Simulation summary

PtNi2Al [I-4m2, tetragonal] was studied in GGA-PBEsol, where its compression modulus equals 216 GPa. Ta3Mo2 [R-3m, rhombohedral] was studied in EAM (force field), where its compression modulus equals 214 GPa. Within SevenNet-l3i5 (machine-learned potential), Pb4Hg2Se3Te3 [Cm, monoclinic] (remark: doubtful: the cell is unstable against strain in DFT) is found to have a compression modulus of 17 GPa. RbIrS2 [R-3m, rhombohedral] was studied in GGA-PBEsol, where its compression modulus equals 77 GPa. MgCdZn2S4 [Cm, monoclinic] was studied in MACE-MPA-0 (machine-learned potential), where its compression modulus equals 61 GPa. BaSr2S3 [Immm, orthorhombic] was studied in PET-OMAD-S (machine-learned potential), where its compression modulus equals 40 GPa. Within MACE-MPA-0 (machine-learned potential), MgZnSn2Se3Te [Cm, monoclinic] is found to have a compression modulus of 23 GPa. SrCa3Au4As4 [C2/m] was studied in SevenNet-l3i5 (machine-learned potential), where its compression modulus equals 54 GPa. Nb3Co2In3 [P-62m, hexagonal] was studied in GGA-PBEsol, where its compression modulus equals 158 GPa. YSc6InN8 [Cmmm] was studied in PET-MAD-S 1.6 (machine-learned potential), where its compression modulus equals 185 GPa. InSiCN [P3m1] was studied in PET-OMAD-S (machine-learned potential), where its compression modulus equals 169 GPa. Within GGA-PBEsol, ScCdPt4 [F-43m, cubic] is found to have a compression modulus of 197 GPa. Within PET-OMat-S (machine-learned potential), ZrWSi [Pnma, orthorhombic] is found to have a compression modulus of 181 GPa. La2Ag5PtAl4 [Cmmm, orthorhombic] was studied in PET-OMat-S (machine-learned potential), where its compression modulus equals 83 GPa. Zn4SiGe3N8 [P1] was studied in PET-MAD-S 1.6 (machine-learned potential), where its compression modulus equals 185 GPa. Nb4C2SiSn [P-6m2, hexagonal] was studied in GGA-PBEsol, where its compression modulus equals 196 GPa. Within vdW-DF3-opt2, BaSrC2O6 [Pm] is found to have a compression modulus of 55 GPa. Within PET-MAD-S 1.6 (machine-learned potential), Cs4TlF5 [I4, tetragonal] is found to have a compression modulus of 23 GPa. Within GGA-PBEsol, NbNi2Al [P4/mmm, tetragonal] is found to have a compression modulus of 194 GPa. Ba2SrAg [P4mm, tetragonal] was studied in GGA-PBEsol, where its compression modulus equals 16 GPa. Within r²SCAN, Sc2Ru3Pt [R-3m, rhombohedral] is found to have a compression modulus of 202 GPa. Sc6Al2NO [Fm-3m] was studied in SevenNet-0 (machine-learned potential), where its compression modulus equals 89 GPa. Within AFQMC, cubic CaGeO3 perovskite [Pm-3m] is found to have a compression modulus of 213 GPa. In the lab, CaGeO3 (orthorhombic perovskite, Pnma) shows a bulk modulus of 194 GPa (single crystal, high-pressure single-crystal X-ray diffraction). Within PET-OMAD-S (machine-learned potential), HfSi2GeO8 [Cmm2, orthorhombic] is found to have a compression modulus of 246 GPa.